Simulation summary

revPBE gives B1 cesium fluoride a static dielectric constant ε0 of 15.2. Measurements on it find a static permittivity of 7.27 (4.2 K).
revPBE+D3 predicts that rock-salt BaO in Fm-3m has a static dielectric constant ε0 of 84.1. Experiment gives it a static permittivity of 34 (rocksalt).
BLYP gives phenakite-type lithium molybdate a static dielectric constant ε0 of 5.5. Experimentally, it has a static permittivity of 5.5 (ceramic, microwave frequency, sintered at 540 C).
revPBE gives perovskite rubidium manganese fluoride a static dielectric constant ε0 of 11.6. Measurements on it find a static permittivity of 9.02 (300 K, from infrared reflection analysis, infrared reflectivity).